DFT results

rhombohedral NiF3 (R-3c), cell parameters taken from PdF3 / HSE12s (remark: doubtful: it relaxed to a cell whose proportions differ from the given one's by over 8%) / net magnetization: 0.25 μB/atom
Nb3W3Mo3Mn2Fe (Imm2) / DFT (LDA) / net magnetization: 0.07 μB/atom
orthorhombic CdGdPtGe2 (F222) / DFT-PBEsol / net magnetization: 1.39 μB/atom
Fr2MoAgCl6 (Fm-3m) / r2SCANh / net magnetization: 0.30 μB/atom
pyrophanite (TiMnO3) (R-3) / hybrid DFT (HSE06) (remark: not the ground state) / net magnetization: 1.00 μB/atom
PtNiSi (F-43m), on the lattice of PtPdSi / DFT (r2SCAN) (remark: doubtful) / net magnetization: 0.00 μB/atom
orthorhombic VPtSi (Pnma) / DFT (r2SCAN) (remark: not the ground state) / net magnetization: 0.35 μB/atom
hexagonal Nb3Co2Ga3 (P-62m) / DFT-PBEsol / net magnetization: 0.20 μB/atom
orthorhombic TaNbMn (Imma) / DFT-PBEsol / net magnetization: 0.21 μB/atom
tetragonal NiZnAl (P4_2/mmc), cell parameters taken from NiZnGa / DFT (LDA) / net magnetization: 0.00 μB/atom
tetragonal Ti5Co (P4/mmm) / revTPSS / net magnetization: 0.06 μB/atom
FeCu4S4 (I-42m), at 4.5 GPa / rVV10+SOC / net magnetization: 0.44 μB/atom
tetragonal TiRhNi2 (I4/mmm), external pressure of 4.5 GPa / DFT (LDA) / net magnetization: 0.07 μB/atom
rhombohedral Ir4Co (R-3m) / HISS / net magnetization: 0.43 μB/atom
orthorhombic MoMnIrNi (Pmmm) / r2SCAN-L (remark: doubtful) / net magnetization: 0.43 μB/atom
tetragonal Y3Co2Ga (P4/mmm), under biaxial strain of -2.25% in the (001) plane / HLE17 / net magnetization: 0.14 μB/atom
H4FeO2Br2 (C2/m) / PBEsol+U / net magnetization: 0.44 μB/atom
tetragonal Mn2InGe (I4mm) / DFT (r2SCAN) / net magnetization: 1.73 μB/atom
orthorhombic CaEu2La3Zn3In3 (Imm2) / DFT (r2SCAN) / net magnetization: 1.22 μB/atom
YCrF6 (R-3), -4.5% biaxial strain in the (0001) plane, other dimensions held / hybrid DFT (HSE06) / net magnetization: 0.38 μB/atom
cubic Nb3CrC4 (Pm-3m), under biaxial strain of +1% in the (001) plane / hybrid DFT (HSE06) / net magnetization: 0.30 μB/atom
cubic LaFeF6 (Fm-3m), under biaxial strain of +1.6% in the (110) plane / DFT (r2SCAN) / net magnetization: 0.62 μB/atom
Ni9CuAg2 (C2/m) / DFT-PBEsol (remark: doubtful: it relaxed to a cell whose proportions differ from the given one's by over 8%) / net magnetization: 0.42 μB/atom
orthorhombic VOCl (Pmmn) / DFT (LDA) / net magnetization: 0.67 μB/atom
Sc2CrAuC (P4/mmm), at 4 GPa / r2SCAN+rVV10 / net magnetization: 0.47 μB/atom
trigonal ZrMn2O6 (P-31m), external pressure of 10 GPa / DFT-PBEsol (remark: not the ground state) / net magnetization: 0.67 μB/atom
triclinic CuC2N2S2 (P-1) / hybrid DFT (HSE06) / net magnetization: 0.00 μB/atom
monoclinic ordered VS1.5Se0.5 (Pm) / r2SCAN+D3(BJ) / net magnetization: 0.33 μB/atom
orthorhombic Sc2Co2MnRuGe4 (C222) / DFT-PBEsol (remark: not the ground state) / net magnetization: 0.20 μB/atom
L10 CoPt / DFT (r2SCAN) / net magnetization: 1.21 μB/atom; vs experiment: net moment 1.2 μB/atom
rhombohedral Sn2MoSiO6 (R3) / DFT (LDA) / net magnetization: 0.20 μB/atom
orthorhombic CoCuPd8 (Cmmm), external pressure of 3 GPa / DFT-PBEsol / net magnetization: 0.39 μB/atom